Computed values

Within BLYP, TaCo2Al (Fm-3m) (+1% biaxial strain in the (001) plane) is found to have a density of states N(E) averaged over approximately EF ± 0.2 eV of 0.381 states/eV per atom, a Fermi-surface average of vF of 3.047 10⁵ m/s, a degree of spin polarisation around EF of 28.66 % and a largest on-site spin moment of 0.996 μB. In experiments on unstrained TaCo2Al (Fm-3m), the ordered moment is 0.75 μB (for Co).

Ca2AgGe2 (C2/m) was studied in BEEF-vdW, where its density of states N(E) averaged over approximately EF ± 0.2 eV equals 0.330 states/eV per atom.